DFT results

SnO2 (tin dioxide) in P63mc, no. 186 by PBE+D3(BJ) (remark: without LO-TO splitting) -> top zone-centre optical mode 538 cm^-1 [experimental value: SnO2 (rutile, P42/mnm): highest zone-centre phonon 779.2 cm⁻¹ (powder, Raman)]
HgZnS2 in P3m1, no. 156, +1.5% [11-20] uniaxial strain by SevenNet-l3i5 (machine-learned potential) -> mean atomic volume 24 A^3/atom
Rb3ScI6 in Fm-3m by DFT (PBE) -> E_f -1.5 eV atom⁻¹
InBi in P63mc by DFT (PBE) -> mean atomic volume 40 A^3/atom [experimental value: InBi (P4/nmm): volume 29.88 Å³/atom (diffraction)]
MgS in F-43m, -0.75% uniaxial strain along [111] by SevenNet-0+D3(BJ) (machine-learned potential) (remark: without LO-TO splitting) -> top zone-centre optical mode 312 cm^-1 [experimental value: unstrained MgS (Fm-3m): highest zone-centre phonon 240 cm⁻¹ (infrared spectroscopy)]
CdHgZnS3 in P3m1 by Stillinger-Weber (force field) -> min. optical phonon freq. at Γ (imag. as negative) 62.79 cm^-1
HfZrSi3 in Cc, -2.4% biaxial strain in the (001) plane by DFT (PBE) -> mean atomic volume 16 A^3/atom
rock salt cesium chloride, +0.5% [111] uniaxial strain by HSE06@PBE -> theoretical band gap 6.3 eV [experimental value: unstrained CsCl (CsCl type, Pm-3m): band gap 8.3 eV (mostly low-temperature values)]
BiSb (bismuth antimonide) in R3m, no. 160 by r2SCAN meta-GGA (remark: without LO-TO splitting) -> top zone-centre optical mode 135 cm^-1
PdNiSi2 in P4mm, no. 99, under an applied pressure of 4.5 GPa by PET-MAD-S 1.6 (machine-learned potential) (remark: without LO-TO splitting) -> top zone-centre optical mode 411 cm^-1
Cu2CdSnO4 in P-3m1, no. 164, under uniaxial strain of -3% in the [1-100] direction, other dimensions fixed by DFT (PBEsol) -> DOS spin polarization near EF -32.65 %, max. atomic spin moment ms 0.170 μ_B, σ (uniaxial, tension positive) -4.159 GPa
Cs2Cu2TiSe4 in P42/mcm, -1% biaxial strain in the (001) plane by DFT-LDA -> theoretical minimum direct energy gap 1.629 eV
Zr2GeSiO8 in I-4 by DFT (PBE) -> E_f -2.8 eV atom⁻¹
Mg3Sb2 in P-3m1, -3% biaxial strain in the (10-10) plane by DFT (PBEsol) -> min. optical phonon freq. at Γ (imag. as negative) 76.53 cm^-1
VHfTa2Si2 in Amm2, no. 38, under an applied pressure of 6 GPa by DFT-LDA -> mean atomic volume 15 A^3/atom
InAgO in P4/mmm, no. 123 by MACE-MPA-0 (machine-learned potential) -> modulus of rigidity (Hill average) 6.69 GPa, E_Hill 19.53 GPa, second-order elastic constant C11 94.59 GPa, second-order elastic constant C12 75.34 GPa, second-order elastic constant C13 67.61 GPa, second-order elastic constant C33 143.6 GPa